Computed values

Q: What does PBE give for Cs2Ge2Cl3Br3 in P-4m2 (at 0.5 GPa)?
A: The lattice constant a is 5.456 Å, the lattice constant c is 10.88 Å, the density is 3.882 g/cm³, the mean distance to the nearest neighbour is 2.927 Å, the shortest distance from Cs to its first shell of neighbours is 3.792 Å and the longest distance from Cs to its first shell of neighbours is 3.913 Å.

Task: estimate the PBEsol result for CdO$_{4}$SnZn$_{2}$ in Imm2, #44.
Answer: lattice constant a 5.611 Å, lattice constant b 5.666 Å, lattice constant c 8.008 Å, density 5.556 g/cm³ and mean distance to the nearest neighbour 2.048 Å

Task: estimate the r2SCAN result for MoReS$_{2}$Te$_{2}$ in Imm2, #44.
Answer: lattice constant a 7.025 Å, lattice constant b 7.349 Å, lattice constant c 10.31 Å, density 7.505 g/cm³, mean distance to the nearest neighbour 2.494 Å and shortest distance from Re to its first shell of neighbours 2.342 Å

Q: What does PBE give for Hf$_{2}$NbO$_{8}$Ti in P$\bar{4}$2m, #111?
A: The lattice constant a is 5.089 Å, the lattice constant c is 5.012 Å, the density is 8.006 g/cm³, the mean distance to the nearest neighbour is 1.973 Å, the shortest distance from Nb to its first shell of neighbours is 2.009 Å and the longest distance from Nb to its first shell of neighbours is 2.009 Å.

Q: What does r2SCAN give for KAg3Se2 in C2/m?
A: The lattice constant a is 16.54 Å, the lattice constant b is 4.368 Å, the lattice constant c is 8.868 Å, the density is 5.960 g/cm³, the mean distance to the nearest neighbour is 2.751 Å and the β of the conventional cell is 115.1 °.
In experiments on it, a = 16.61, b = 4.384, c = 8.759 Å (crystal structure determination, on the paper's own axes).

Task: estimate the PBE result for HfPdSiW in Pmmm, #47 (at 2.5 GPa).
Answer: lattice constant a 3.470 Å, lattice constant b 4.212 Å, lattice constant c 4.360 Å, density 12.95 g/cm³, mean distance to the nearest neighbour 2.729 Å and shortest distance from W to its first shell of neighbours 2.729 Å

Task: estimate the PBE+D3(BJ) result for S$_{4}$TaW in P$\bar{6}$m2, #187.
Answer: lattice constant a 3.228 Å, lattice constant c 12.03 Å, density 7.543 g/cm³ and mean distance to the nearest neighbour 2.436 Å

Task: estimate the PBEsol result for O$_{6}$Si$_{2}$Ti in C2, #5 (-0.8% uniaxial strain along [010]).
Answer: lattice constant a 9.409 Å, lattice constant b 4.926 Å, lattice constant c 5.681 Å, density 2.524 g/cm³, mean distance to the nearest neighbour 1.647 Å and shortest distance from Ti to its first shell of neighbours 1.802 Å